## AlB5N6 (Amm2, no. 38)
PBE+D3(BJ) results
remark: doubtful
hole effective mass (harmonic mean over directions): 1.134 mₑ

## Cs2PdC2 (P-3m1, no. 164)
GGA-PBEsol results
compression modulus: 33 GPa

## BiNbTe4 (Imma, no. 74), +1% biaxial strain in the (010) plane, other dimensions held
GGA-PBEsol results
E_strain: 1.138 meV atom⁻¹
direction-averaged in-plane stress σip (positive for tension): 0.620 GPa

## wurtzite AlN (P63mc)
rVV10 results
average volume per atom: 10.7 Å³/atom
experiment: volume = 10.43 Å³/atom (diffraction)

## ilmenite ZnSnO3
GGA-PBE results
E − E(Cm): -133.8 meV atom⁻¹

## Al4Te3 (R-3m, no. 166)
GGA-PBE results
calculated E_gap: 0.00 eV

## NbMoS4 (P-6m2, no. 187), +3% biaxial strain in the (0001) plane
PBE+D3(BJ) results
remark: without LO-TO splitting
highest-frequency Γ mode without LO–TO splitting: 423 cm⁻¹

## hexagonal close-packed Pd
GGA-PBE results
average volume per atom: 15.4 Å³/atom
experiment: Pd (Fm-3m): volume = 14.71 Å³/atom (diffraction)

## rock-salt HgTe, started as rocksalt
GGA-PBEsol results
near-Fermi-level density of states (DOS, window half-width ≈ 0.2 eV): 0.569 states/eV per atom
avg. Fermi velocity vF: 8.646 10⁵ m/s
GH: 19.73 GPa
E_Hill: 53.30 GPa
E − E(P3221): 43.15 meV atom⁻¹
VRH Poisson's ratio: 0.351
experiment: HgTe (F-43m): shear modulus = 14.7 GPa, Young's modulus = 39.4 GPa (290 K, Hill average from single-crystal stiffnesses), Poisson's ratio = 0.35 (290 K, Hill average from single-crystal stiffnesses)

## ordered Bi2Se0.5Te2.5, 2D sheet, +3.6% uniaxial strain in its plane, at right angles to a shortest lattice vector
GGA-PBEsol results
electron affinity (EA): 4.82 eV

## GeAsSbSe4 (R3m, no. 160)
vdW-DF-C09 results
calculated E_gap: 0.00 eV

## Ti2SiGeN4O2 (P1, no. 1)
r²SCAN+rVV10 results
hole effective mass (harmonic mean over directions): 1.820 mₑ

## ordered Ga0.75Al0.25As (P3m1, no. 156), +2.4% uniaxial strain along [0001]
SevenNet-0+D3(BJ) (machine-learned potential) results
lowest zone-centre optic mode frequency (negative when imaginary): 48.32 cm⁻¹

## MoSSe (P-6m2, no. 187), +3% uniaxial strain along [11-20], other dimensions held
HSE06@PBE results
calculated E_gap: 0.95 eV
experiment: MoSSe (P3m1): optical gap = 1.78 eV (film, 1 layer, 0 K, photoluminescence of the neutral exciton)

## ScIn2GaN4 (Cm, no. 8), -1.5% biaxial strain in the (001) plane, other dimensions held
GGA-PBEsol results
electron effective mass m*: 0.15 mₑ

## Ti4CrAlN2 (P-6m2), +0.5% uniaxial strain along [0001]
WC results
net magnetic moment μ: 0.30 μB/atom

## ScCu2InO4 (P-3m1, no. 164)
WC results
calculated direct band gap: 1.061 eV

## Na2H2OTe (Pm, no. 6), -3% uniaxial strain along [010]
HSE06@PBE results
calculated E_gap: 2.19 eV

## TeO2Se (P4/mmm, no. 123), on the lattice of WO2Se
PBEsol+U results
near-Fermi-level density of states (DOS, window half-width ≈ 0.2 eV): 0.679 states/eV per atom
avg. Fermi velocity vF: 3.247 10⁵ m/s

## half-Heusler ZrCoSb
PET-OMat-S (machine-learned potential) results
E_form: -0.76 eV atom⁻¹

## Ti3SnO8 (C2/m, no. 12), -1.2% biaxial strain in the (001) plane
LDA results
average volume per atom: 10.5 Å³/atom

## ordered Sc0.5Al0.5N (I4_1/amd, no. 141)
GGA-PBEsol results
D_calc: 4.191 g/cm^3
average nearest-neighbor distance: 2.037 Å
unit cell dimension a: 4.355 Å
c: 8.352 Å
average nearest-neighbor distance at the 6-coordinate Al site: 2.116 Å

## Ba3ZrTi2O9 (Cmmm, no. 65), -0.8% uniaxial strain along [100]
PW91 results
remark: doubtful
hole effective mass (harmonic mean over directions): 1.253 mₑ

## ordered Zr0.5Ti0.5Si2 (Amm2, no. 38), -1.2% biaxial strain in the (100) plane
LDA results
unit cell dimension a: 3.615 Å
lattice parameter b: 3.529 Å
c: 13.79 Å
D_calc: 4.748 g/cm^3
average nearest-neighbor distance: 2.509 Å
shortest Si nearest-neighbour distance: 2.389 Å